{"formula": "zinc-blende InBi", "xc": "LAK", "remark": "doubtful", "DOS within ~0.2 eV of E_F [states/eV per atom]": 0.031}
{"formula": "KMgAs", "sg": "P4/nmm", "case": "(100) plane strained biaxially by +1.5%", "xc": "PET-OMAD-S (machine-learned potential)", "cell volume per atom [Å^3/atom]": 27.0}
{"formula": "ordered Ge0.25Si0.75", "sg": "R3m", "case": "(0001) plane strained biaxially by +2.4%", "xc": "GFN1-xTB (tight binding)", "E_strained − E_unstrained [meV/atom]": 12.95, "average of the two in-plane principal stresses (tension taken as positive) [GPa]": 3.648}
{"formula": "cubic BaTiO3", "case": "(111) plane strained biaxially by +2.4%, remaining dimensions unchanged", "xc": "GGA-PBE", "average nearest-neighbor distance [angstrom]": 2.212, "distance from barium to the closest atom in its first coordination shell [angstrom]": 2.872, "distance from barium to the furthest atom in its first coordination sphere [angstrom]": 2.918}
{"formula": "GaAlS3", "sg": "R-3", "xc": "GGA-PBE", "mass per unit volume [g/cc]": 3.534, "average nearest-neighbor distance [angstrom]": 2.396, "lattice constant a [angstrom]": 6.141, "c [angstrom]": 16.65, "mean distance between the sulfur site and the 4 closest atoms [angstrom]": 2.464}
{"formula": "Ag", "sg": "Fm-3m", "xc": "rev-vdW-DF2", "cell volume per atom [Å^3/atom]": 17.2, "experiment": "volume = 16.87 Å³/atom (diffraction)"}
{"formula": "LiNbO2S", "sg": "Cc", "xc": "SevenNet-0 (machine-learned potential)", "E_form [eV atom⁻¹]": -1.94}
{"formula": "RhCo", "sg": "Pm-3m", "xc": "GGA-PBE", "remark": "without LO-TO splitting", "highest-frequency Γ mode without LO–TO splitting [1/cm]": 185}